Calculated properties

PdAu6Al (I4/mmm)
functional: GGA-PBEsol
atomic volume: 16.3 A^3/atom

ZnAl2O4 spinel (Fd-3m), +3.6% isotropic strain within the (111) plane
functional: GGA-PBEsol
atomic volume: 10.0 A^3/atom
experiment: unstrained ZnAl2O4 (Fd-3m): volume 9.44 Å³/atom (diffraction)

V2PtPdGa2 (P-6m2)
functional: SevenNet-l3i5 (machine-learned potential)
remark: not the ground state
atomic volume: 14.6 A^3/atom

CO2 (R-3c), 3 GPa
functional: rVV10
atomic volume: 11.8 A^3/atom
experiment: CO2 (Pa-3) at ambient pressure: volume 14.82 Å³/atom (150 K, diffraction)

HfMoNb (P3m1)
functional: r²SCAN
atomic volume: 18.2 A^3/atom

bromide of Millon's base (Hg2NBr)
functional: HSE
atomic volume: 27.2 A^3/atom

SrPtP6 (C2/m)
functional: PET-OMat-S (machine-learned potential)
atomic volume: 22.4 A^3/atom

ZrTiSe4 (P2/m), uniaxial strain ∥ [010]: -3%
functional: r2SCAN+D3(BJ)
atomic volume: 23.3 A^3/atom
experiment: unstrained ZrTiSe4 (P2/m): volume 23.13 Å³/atom (diffraction)

C10H22MgN4O16P4 (P-1), 4 GPa
functional: PET-OMAD-S+D3(BJ) (machine-learned potential)
atomic volume: 7.9 A^3/atom
experiment: C10H22MgN4O16P4 (P-1) at ambient pressure: volume 9.42 Å³/atom (294 K, diffraction)

Pb3Cd2Te5 (R-3m)
functional: MACE-MPA-0 (machine-learned potential)
atomic volume: 32.6 A^3/atom

CaZnPH (P63mc)
functional: MACE-MPA-0 (machine-learned potential)
atomic volume: 16.8 A^3/atom

Mn2B2Sn (Cmmm)
functional: GGA-PBEsol
atomic volume: 10.3 A^3/atom

Zn4SSePo2 (I-42m)
functional: PET-MAD-S 1.6 (machine-learned potential)
atomic volume: 26.0 A^3/atom

Pt3NiTe8 (R-3m)
functional: r2SCAN+D3(BJ)
atomic volume: 26.2 A^3/atom

Sr3Ir7Cu2 (R-3m), 2.5 GPa
functional: PET-OMat-S (machine-learned potential)
atomic volume: 17.9 A^3/atom

Ru3Ir2Co7 (P3m1)
functional: PET-OMat-S (machine-learned potential)
atomic volume: 12.4 A^3/atom

GaNbO4 (Pnc2)
functional: MS2
atomic volume: 10.7 A^3/atom
experiment: GaNbO4 (C2): volume 12.59 Å³/atom (diffraction)

Li2PtIn (F-43m)
functional: vdW-DF-cx
atomic volume: 16.1 A^3/atom

NiAgCu6 (Pmm2), -1% isotropic strain within the (010) plane
functional: r²SCAN
atomic volume: 11.9 A^3/atom

Rh7Li (Fm-3m)
functional: HSE12s
atomic volume: 13.1 A^3/atom

LaPdInGa2 (Imm2), +3% isotropic strain within the (100) plane
functional: SevenNet-l3i5 (machine-learned potential)
atomic volume: 22.4 A^3/atom

InTe2 (P-3m1)
functional: HSE06+D3(BJ)
atomic volume: 28.3 A^3/atom

Ni2Co7 (Immm), -1% biaxial strain in the (100) plane
functional: MEAM (force field)
atomic volume: 10.9 A^3/atom

Au2Ag2Ga (Cmcm)
functional: GGA-PBEsol
atomic volume: 17.2 A^3/atom